Computed values

Within r2SCAN, tetragonal NaMg₄SbBi₂ in P4/mmm is found to have a lowest q = 0 optical phonon frequency ν_opt (minus sign if imaginary) of -40.96 cm^-1.

Within HSE06, orthorhombic W₃NbCN₃ in Amm2 is found to have a heat of formation of -0.41 eV per atom.

tetragonal NbKO₃ (+2% uniaxial strain along [001]) was studied in HLE16, where its calculated band gap equals 1.63 eV.

Within PBEsol+SOC, rhombohedral FeBiO₃ (-3% biaxial strain in the (0001) plane) is found to have a highest spin moment of any atom of 3.587 Bohr magnetons and a maximum on-site orbital magnetic moment (absolute value) of 0.026 Bohr magnetons. As measured, unstrained FeBiO3 (R3c) has an ordered moment of 3.75 μB (for Fe).

Within HISS, Pb2SnZnTe4 in Pm is found to have a calculated band gap of 1.40 eV.

Within optB88-vdW, Ca2Pd2CoNiP4 in C222 is found to have an average volume per atom of 15.9 Å³/atom.

tetragonal CdAuCs₂I in P4/nmm (at 8 GPa) was studied in HSE06, where its lowest q = 0 optical phonon frequency ν_opt (minus sign if imaginary) equals 19.47 cm^-1.

Within HSE06, Sc2NiP in Amm2 is found to have a near-Fermi-level density of states (DOS, window half-width ≈ 0.2 eV) of 0.390 states/eV per atom, a mean Fermi speed of 3.846 10⁵ m/s, a Hill-averaged shear modulus GH of 74.52 GPa, an aggregate Young's modulus Y (VRH) of 184.7 GPa, a VRH Poisson's ratio of 0.239 and a longitudinal sound speed in the polycrystalline material of 6.978 km s⁻¹.

zinc-blende InP in F4̄3m (-0.75% biaxial strain in the (110) plane) was studied in Vashishta (force field), where its average volume per atom equals 25.1 Å³/atom. Experimentally, unstrained InP (F-43m) has a volume of 25.41 Å³/atom (diffraction).

tetragonal Cr₂YSiP in I4mm was studied in HSE06 (remark: not the ground state; doubtful; without LO-TO splitting), where its top zone-centre optical mode equals 390 cm^-1.

Within LDA, trigonal TeAsI in P3m1 is found to have a harmonic mean of the directional hole effective masses of 0.389 m_0, a Hill-averaged shear modulus GH of 17.79 GPa, an aggregate Young's modulus Y (VRH) of 44.30 GPa, a C11 of 75.44 GPa and a C12 of 19.95 GPa.

orthorhombic AlCuPt in Imm2 was studied in optPBE-vdW, where its heat of formation equals -0.59 eV per atom.

Within PBEsol, monoclinic AlInLi₂Se₂S₂ in C2 is found to have a harmonic mean of the directional hole effective masses of 0.604 m_0, a Hill-averaged shear modulus GH of 17.00 GPa, an aggregate Young's modulus Y (VRH) of 44.60 GPa, a highest zone-center phonon frequency of the computed cell of 424.0 cm^-1, an excess enthalpy over a mechanical mixture of I4̄ Li₂InAlSe₄ and I4̄ Li₂InAlS₄ of 3.311 meV/atom and a VRH Poisson's ratio of 0.312.

Within HSE06, Y3Ru2Cd in P4/mmm (on the lattice of Y3Ru2In) is found to have a calculated band gap of 0.00 eV.

Within r2SCAN, rhombohedral MoZn₃O₆ in R3̄ is found to have an electron band mass of 1.04 m_0.

Within LDA, cubic TiScBa₂O₆ in Fm3̄m (on the lattice of Ba2ScSnO6) is found to have a near-Fermi-level density of states (DOS, window half-width ≈ 0.2 eV) of 0.686 states/eV per atom.

triclinic In₂Si₄O₁₁ in P1̄ was studied in LDA (remark: doubtful), where its harmonic mean of the directional hole effective masses equals 5.905 m_0.

triclinic Hg₂Ag₂P₂Se₇S in P1 was studied in LDA, where its excess enthalpy over a mechanical mixture of Pc AgHgPS₄ and Pc AgHgPSe₄ equals 3.098 meV/atom.

tetragonal InLi₂CaS₄ in I4̄2m was studied in BEEF-vdW, where its heat of formation equals -1.14 eV per atom.

Within r2SCAN, Cd4HgTe5 in Imm2 is found to have a harmonic mean of the directional hole effective masses of 0.188 m_0.

1T-VTe2 in P-3m1 (-1.5% biaxial strain in the (0001) plane) was studied in rVV10, where its near-Fermi-level density of states (DOS, window half-width ≈ 0.2 eV) equals 0.877 states/eV per atom, its mean Fermi speed equals 1.910 10⁵ m/s, its spin polarization near EF equals 59.92 %, its highest spin moment of any atom equals 1.256 Bohr magnetons, its strain energy equals 2.341 meV/atom and its average in-plane stress (σxx + σyy)/2 (tensile > 0) equals -0.937 GPa.

Within GAM, Ag6InSn in Fm-3m is found to have an average volume per atom of 20.3 Å³/atom.

RbAgSb2S4 in C2 was studied in MACE-MPA-0 (machine-learned potential), where its heat of formation equals -0.44 eV per atom.

monoclinic TiAg₂BaF₈ in P2/m (at 4 GPa) was studied in optB88-vdW, where its average volume per atom equals 14.7 Å³/atom.

Ba2Sn in I4/mmm was studied in vdW-DF2, where its near-Fermi-level density of states (DOS, window half-width ≈ 0.2 eV) equals 1.228 states/eV per atom and its mean Fermi speed equals 3.564 10⁵ m/s.

orthorhombic RuSi in Cmcm was studied in LAK (remark: doubtful: it includes the strain energy of another functional's geometry), where its heat of formation equals -0.08 eV per atom. In the lab, RuSi (phase not stated) shows a formation enthalpy of -67 kJ/mol, or -0.347 eV/atom (298 K).

tetragonal Au₂YSi₂ in I4/mmm (+2.25% shear strain between [110] and [001]) was studied in PBEsol, where its near-Fermi-level density of states (DOS, window half-width ≈ 0.2 eV) equals 0.236 states/eV per atom, its strain energy equals 1.868 meV/atom and its shear stress equals 1.478 GPa.

Within r2SCAN, monoclinic Bi₅Ti₂O₁₂ in C2/m (remark: without LO-TO splitting) is found to have a top zone-centre optical mode of 647 cm^-1.

Within PBEsol, cubic Zr₄O in Pm3̄m is found to have an average volume per atom of 18.2 Å³/atom.

Within r²SCAN+D3(BJ)-ATM, Hg5S3SeTe in R3m is found to have a heat of formation of -0.22 eV per atom.

Cs4Mg2Cd2As3P in Fmm2 was studied in HSE06, where its calculated smallest valence-to-conduction band gap at the same k-point equals 1.331 eV.

Ti5Ga in Cmmm (+3% uniaxial strain along [001]) was studied in LDA, where its near-Fermi-level density of states (DOS, window half-width ≈ 0.2 eV) equals 1.358 states/eV per atom.